- TaRh2Zn [I4/mmm], Pt substituting for Rh, 1 in 16: r2SCAN+SOC substitution energy -0.1 eV
- TiIrCoAl [#216]: PBEsol+DMFT largest lasting moment of a d shell in the paramagnet 0.695 μB, largest instantaneous moment of a d shell 1.543 μB
- Rb₂OsO₂F₄ [#12]: SevenNet-0 (machine-learned potential) volume 17 Å³/atom
- hexagonal yttrium indium oxide [#185], Tl-on-In substitution (Tl(In)), 1 out of 6: DFT-HSE06 calculated widest gap near the Fermi level 3.238 eV, calculated gap between filled and empty levels 3.238 eV [experiment: undoped YInO3 (P63cm): band gap = 3.8 eV (powder, diffuse reflectance edge)]